{"formula": "TaPtNiCu intermetallic", "sg": "I-4m2, No. 119", "case": "(1 0 0) surface plane, film 3.8 angstroms in thickness", "xc": "GAM", "work function [eV]": 4.66}
{"formula": "full-Heusler MnFe2Si", "xc": "PBEsol+SOC", "density of states within about 0.4 eV of the Fermi level [states/eV per atom]": 0.822, "largest spin moment on one atom [μB]": 2.427, "largest orbital moment on one atom, in size [μB]": 0.014}
{"formula": "strontium calcium ruthenium oxide Sr2CaRuO6", "sg": "P2_1/c, No. 14", "xc": "DFT-r2SCAN", "density of states within about 0.4 eV of the Fermi level [states/eV per atom]": 0.329, "spin polarisation near the Fermi level [%]": 98.59, "largest spin moment on one atom [μB]": 1.229}
{"formula": "Ca2LaCu intermetallic", "sg": "P4mm, No. 99", "case": "neutral Cu antisite on the La site, vs. pure elements, 32 atoms/cell", "xc": "PET-OMat-S (machine-learned potential)", "defect formation energy [eV]": 0.91}
{"formula": "PtPdIn intermetallic", "sg": "C2/m, No. 12", "xc": "PET-OMat-S (machine-learned potential)", "energy of formation [eV per atom]": -0.47}
{"formula": "lanthanum yttrium sulfide LaY3S6", "sg": "P2_1/m, No. 11", "case": "(0 1 0) surface plane, film 4.0 angstroms in thickness", "xc": "DFT-r2SCAN", "surface energy [J/m²]": 0.55}
{"formula": "α-cristobalite GeO2", "sg": "P41212", "case": "(100) surface, 12.5 Å film", "xc": "DFT (LDA)", "electron affinity [eV]": 5.21}
{"formula": "ordered CoGa0.5Al0.5", "case": "(110) slab, roughly 8 Å in thickness, outermost Al sites occupied by Hf", "xc": "DFT-PBEsol", "work function [eV]": 4.37}
{"formula": "BaCuZn2", "sg": "R-3m", "xc": "PET-OMAD-S (machine-learned potential)", "elastic constant C44 [GPa]": 8.32, "Poisson's ratio (Hill average)": 0.327}
{"formula": "Tl3OAt (11-20) surface", "sg": "P6_3/mmc, No. 194", "case": "film 10.8 angstroms in thickness", "xc": "r2SCAN+D4", "ionization potential [eV]": 4.90}
{"formula": "Mg4Rh2Ag3 intermetallic", "sg": "P-3m1, No. 164", "xc": "mBEEF", "density of states within about 0.2 eV of the Fermi level [states/eV per atom]": 0.301}
{"formula": "Th2NSbO", "sg": "I-4m2, No. 119", "xc": "DFT-r2SCAN", "remark": "doubtful: it includes the strain energy of another functional's geometry", "energy of formation [eV per atom]": -2.49}
{"formula": "calcium magnesium fluoride CaMg3F8", "sg": "Pm-3m, No. 221", "xc": "DFT-HSE06", "density [g/cm³]": 3.358, "mean distance to the nearest neighbour [Å]": 2.184, "lattice constant a [Å]": 5.079, "mean distance from Ca to its 8 nearest neighbours [Å]": 2.274, "mean distance from Mg to its 8 nearest neighbours [Å]": 2.176}
{"formula": "Ba2PdPH", "sg": "P21/m", "case": "(010) surface, 6.6 Å film", "xc": "EV93", "ionization potential [eV]": 2.29}
{"formula": "nickel gallium selenide Ni5GaSe8", "sg": "I-4m2, No. 119", "case": "N-on-Se substitution (next to 1 Ga and 3 Ni), 1 out of 16", "xc": "DFT-HSE06", "density of states within about 0.4 eV of the Fermi level [states/eV per atom]": 0.385}
{"formula": "CuTeSe", "sg": "P2_13, No. 198", "xc": "DFT (LDA)", "density of states within about 0.4 eV of the Fermi level [states/eV per atom]": 0.620}
{"formula": "Ta2MoN3", "sg": "P-62m", "case": "(10-11) surface, 9.7 Å film", "xc": "DFT-HSE06", "work function [eV]": 4.03}
{"formula": "lanthanum tantalum oxide LaTaO4", "sg": "I4_1/a, No. 88", "xc": "SevenNet-l3i5+D3(BJ) (machine-learned potential)", "volume [Å³ per atom]": 14.1, "lab value": "LaTaO4 (Cmc21): volume = 13.61 Å³/atom (diffraction)"}
{"formula": "ilmenite-type CdSnO3", "case": "neutral C interstitial defect, vs. pure elements, 40 atoms/cell", "xc": "PET-MAD-S 1.6 (machine-learned potential)", "defect formation energy [eV]": 4.96}
{"formula": "GeS2", "sg": "I-42d", "xc": "vdW-DF3-opt1", "theoretical widest gap near the Fermi level [eV]": 2.183, "theoretical gap between filled and empty levels [eV]": 2.183, "lab value": "GeS2 (amorphous): optical gap = 3.07 eV (298 K, Tauc gap)"}
{"formula": "AlIn2GaTeSeS2", "sg": "Pm, No. 6", "xc": "DFT-HSE06", "remark": "doubtful: it includes the strain energy of another functional's geometry", "energy of formation [eV per atom]": -0.54}
{"formula": "V2Ru3 intermetallic", "sg": "I4/mmm, No. 139", "case": "neutral vacant vanadium site, 25-site supercell", "xc": "DFT-r2SCAN", "mean outward shift of the defect site's first shell of neighbours [Å]": -0.037, "largest shift of a host atom [Å]": 0.107}
{"formula": "WCrFeAl", "sg": "F-43m", "case": "(110) surface, 6.2 Å film", "xc": "DFT-HSE06", "density of states within about 0.2 eV of the Fermi level [states/eV per atom]": 0.309, "spin polarisation near the Fermi level [%]": 6.85, "largest spin moment on one atom [μB]": 3.458}
{"formula": "HfZr2AlN", "sg": "Cmcm", "xc": "r2SCAN+D3(BJ)-ATM", "density of states within about 0.4 eV of the Fermi level [states/eV per atom]": 0.517, "energy of mixing from Hf3AlN and Zr3AlN in the Cmcm structure [meV/atom]": 2.950}
{"formula": "Rb2NiSb2", "sg": "Cmcm", "case": "(100) surface, 11.0 Å film", "xc": "HISS+SOC", "remark": "doubtful: it includes the strain energy of another functional's geometry", "surface energy [J/m²]": 0.30}
{"formula": "ordered ZnSe0.5Te0.5", "sg": "P-4m2, No. 115", "xc": "DFT-r2SCAN", "lattice constant a [Å]": 4.173, "lattice constant c [Å]": 5.872}
{"formula": "Mn6Fe6Pt2CoNi", "sg": "I4mm", "xc": "DFT-r2SCAN", "theoretical band gap [eV]": 0.00}
{"formula": "TaW4 intermetallic", "sg": "I4/m, No. 87", "xc": "r2SCAN+SOC", "remark": "doubtful: it includes the strain energy of another functional's geometry", "energy of formation [eV per atom]": -0.08}
{"formula": "W4Mn3Cr5Ge2Si2", "sg": "Fmm2, No. 42", "xc": "MACE-MPA-0 (machine-learned potential)", "energy of formation [eV per atom]": -0.04}
{"formula": "Cs5F4Cl (1 0 0) surface", "sg": "C2/m, No. 12", "case": "film 12.5 angstroms in thickness", "xc": "DFT-HSE06", "ionization potential [eV]": 5.41}
{"formula": "strontium scandium phosphide SrScP", "sg": "P4/nmm, No. 129", "xc": "DFT-HSE06", "remark": "doubtful: it includes the strain energy of another functional's geometry", "energy of formation [eV per atom]": -1.00}
{"formula": "Cs3CoH6", "sg": "Fm-3m", "case": "(110) surface, 6.2 Å film", "xc": "DFT-PBEsol", "surface energy [J/m²]": 0.25}